Calculated properties

Formula, Symmetry, System, Functional, Remark, Result, experiment
RbAu₃Te₂, P3̄m1, -, r2SCAN+rVV10, -, volume per atom 31.9 Å³ per atom, -
ScZr2S4, P4/mmm, -, r2SCAN, -, net magnetic moment μ 0.00 μB per atom, -
calcium bromide chloride (CaBrCl), Pmn2₁, -, r2SCAN, -, volume per atom 30.4 Å³ per atom, -
BaMn2P2, I4/mmm, -, r2SCAN, -, me* 0.34 mₑ, -
YCuOSe, P4/nmm, -, "a calculation of effective masses (r2SCAN on LDA's structure, without spin-orbit coupling)", -, minimum directional electron effective mass 0.28 mₑ; largest principal value of the conduction-band effective mass tensor 0.50 mₑ; electron DOS mass 0.33 mₑ; energy separation to the next conduction band at the CBM 0.43 eV; smallest vertical gap to the next band up among states near the conduction band edge 0.35 eV; ⟨mh*⟩ 0.79 mₑ, -
Sn₄P₃S, Pm3̄m, -, PBEsol, -, volume per atom 21.4 Å³ per atom, -
ThHg₂, P6₃/mmc, -, anisotropic Eliashberg theory in PBEsol, -, superconducting critical temperature Tc (anisotropic Migdal–Eliashberg) 0.0 K, -
CaPa₂N₄, Cmcm, -, "r2SCAN, of the electrons alone, at long wavelengths", -, refractive index 2.797; linear birefringence 0.087, -
BaIn₆, R3̄m, -, r2SCAN, -, volume per atom 29.4 Å³ per atom, -
La₂SI, R3̄m, -, r2SCAN+rVV10, -, E_f -1.85 eV atom⁻¹, -
Lu₂IrI₂, P3̄m1, -, "a learned potential, which relaxed it where DFT didn't", -, relaxed volume (MLIP only) 29.49 Å³ per atom; formation energy of the structure optimised solely with a machine-learnt potential -1.129 eV atom⁻¹; energy above hull (E_hull) from relaxation with only a machine learning interatomic potential 141 meV per atom, -
PtNbNBr₄, C2, -, r2SCAN+rVV10, -, volumetric mass density 5.69 g/cm^3; E_coh 3.89 eV atom⁻¹, -
LiLu₂Ir, Fm3̄m, -, r2SCAN, -, net magnetic moment μ 0.00 μB per atom, -
HfOsSi, P6̄2m, -, rev-vdW-DF2, -, net magnetic moment μ 0.00 μB per atom, -
Fe₂Al, I4/mmm, -, r2SCAN, -, volumetric mass density 6.19 g/cm^3; energy above the lowest-energy combination of other phases 27 meV per atom; E_coh 4.51 eV atom⁻¹; N(EF) 0.41 per eV per atom, -
BaAuGe, P6̄m2, -, PBEsol with the coupling to phonons, -, linear specific heat coefficient 12.90 mJ/(mol K²), -
Zr₅Sb₃Se, P6₃/mcm, -, linear response in r2SCAN, -, electron-phonon interaction constant λ 0.72, -
K₂MgH₂F₂, I4/mmm, -, the Bethe-Salpeter equation (on r2SCAN's bands), -, Bethe-Salpeter binding energy Eb of the first singlet exciton 1.628 eV; energy of the first bright exciton relative to the lowest singlet exciton 0.000 meV; total oscillator strength of the lowest bright exciton 8.76 per nm³; oscillator strength of the first bright exciton along its strongest polarization direction 13.1 per nm³; E(S1) − E(T1) 760.1 meV, -
YAc₂CoO₆, R3̄, -, r2SCAN+U, -, volumetric mass density 8.58 g/cm^3; energy above the lowest-energy combination of other phases 44 meV per atom, -
Li3RhPd2, P-6m2, -, r2SCAN, -, volumetric mass density 6.89 g/cm^3; energy above the lowest-energy combination of other phases 9 meV per atom; N(EF) 0.46 per eV per atom, -
SrCuSb, P6₃/mmc, "temperature: 600, bands: hse06, doping: 20", "Boltzmann transport at a constant relaxation time (r2SCAN's bands fitted to HSE06's, with spin-orbit coupling)", -, "Seebeck coefficient at 600 K and an electron concentration of 10²⁰ cm⁻³ in the constant relaxation time approximation -320 μV/K; inertial (conductivity) effective mass at 600 K with 10²⁰ electrons/cm³ 0.78 mₑ; Nv*K* for electrons (n = 10²⁰ cm⁻³, T = 600 K) 7.3; power factor S²σ at optimal electron doping at 600 K for a relaxation time of 10 fs 79.5 μW/(cm K²); peak thermoelectric power factor (PF) for electrons along the most favorable axis at 600 K with a constant relaxation time of 10 fs 98.2 μW/(cm K²); best-to-worst-axis S²σ ratio at 600 K, at the electron concentration that maximises the best-axis S²σ 2.3", -
Li₇Sr₂Pt, R3m, -, r2SCAN, -, E_f -0.14 eV atom⁻¹, -
sodium yttrium pyrophosphate (NaYP₂O₇), P2₁, -, HSE06, -, calculated smallest valence-to-conduction band separation at the same k-point 7.03 eV, -
Cu₃Al₅, F4̄3m, -, r2SCAN, -, E_f -0.17 eV atom⁻¹, -
rammelsbergite (nickel diarsenide), Pnnm, -, r2SCAN+rVV10, -, volume per atom 16.1 Å³ per atom, volume 16.29 Å³/atom (diffraction)
LaNi₅Sb₃, Pnma, -, r2SCAN, -, net magnetic moment μ 0.00 μB per atom, -
YbCu₅, P6/mmm, -, r2SCAN, -, ρ(300 K) 7.2 μΩ·cm, -
KLi₂In₂As₃, P4̄m2, -, r2SCAN, -, volumetric mass density 4.27 g/cm^3; energy above the lowest-energy combination of other phases 12 meV per atom; E_coh 2.79 eV atom⁻¹, -
TiNb₂CN₂, P3̄m1, -, r2SCAN, -, ω_log (r2SCAN) 19.7 meV; intrinsic London penetration depth calculated with r²SCAN 43 nm; r2SCAN superconducting coherence length in the clean limit 12 nm; relative spread of the superconducting gap Δk across the Fermi surface in r2SCAN 28 %; r2SCAN-calculated λ × mean-squared phonon energy 1324 meV², -
KHgScS₃, P2₁/m, "gap: HSE06, wavelength: 589, thickness: 500", "r2SCAN+rVV10 with independent particles and HSE06's gap, where absorption reaches 1 per μm", "by direct transitions alone, 0.51 eV above the indirect gap", E(α = 1 μm⁻¹) 3.28 eV, -
NbBS, P3̄m1, -, r2SCAN+rVV10, -, energy cost of exfoliation per unit area (ΔE_exf) 24.0 meV/Å^2, -
wurtzite-kesterite copper zinc germanium sulfide, -, -, r2SCAN, -, ε_inf 7.79, "Cu2ZnGeS4 (phase not stated): electronic permittivity 6.3 (Sellmeier extrapolation to infinite wavelength, spectroscopic ellipsometry)"